Formula & Symmetry & System & experiment & Functional & Remark & Result \\
\hline
orthorhombic BiCrO3 & - & - & BiCrO3 (monoclinic distorted perovskite, C2/c): ordered moment 2.55 μB (powder, for Cr, neutron diffraction) & r²SCAN+rVV10 & not the ground state & largest spin moment on one atom 2.559 μB \\
FeIr2(11-20) & P-3m1 & 6.7 Å thick & - & vdW-DF-cx & - & density of states within about 0.2 eV of the Fermi level 1.341 states/eV per atom; spin polarisation near the Fermi level -3.83 %; largest spin moment on one atom 3.033 μB \\
MgIrAgIn(110) & F-43m & 4.6 Å thick & - & r²SCAN+SOC & - & work function 4.0 eV \\
Ag2CrO2 & P-3m1 & neutral O monovacancy, 35-atom supercell & - & r²SCAN & - & mean outward shift of the defect site's first shell of neighbours 0.055 Å; largest shift of a host atom 0.055 Å \\
NiAl2 & I4/mmm & Zn on the Al site (10-fold site), 1 out of 20 & - & HSE06 & - & substitution energy 1.0 eV \\
Ti3Cu2Al4(010) & C2/m & 8.5 Å thick & - & HISS & doubtful: it includes the strain energy of another functional's geometry & surface energy 1.9 J/m2 \\
MgLaPd2Ge2 & P-3m1 & - & - & PBEsol & without LO-TO splitting & highest zone-center phonon 277 cm-1 \\
Al2SiS & I-42d & - & - & RPA@r²SCAN & - & formation energy -0.6 eV/atom \\
RuNiCu(010) & Imm2 & 5.4 Å thick & - & PBEsol & - & density of states within about 0.2 eV of the Fermi level 1.314 states/eV per atom; spin polarisation near the Fermi level -21.42 %; largest spin moment on one atom 0.713 μB \\
Ta2W3 & - & slab cut parallel to the (001) plane, approx. thickness: 8 Å, orientation: {100} (parent cubic basis), substitution: Mo for outermost W & - & r²SCAN & - & work function 3.7 eV \\
Nb2In5 & P4/mbm & - & - & PBEsol & - & volume 21 Å³/atom \\
Mg4Pt2GaSi & P-6m2 & - & - & r²SCAN & - & density of states within about 0.2 eV of the Fermi level 0.150 states/eV per atom \\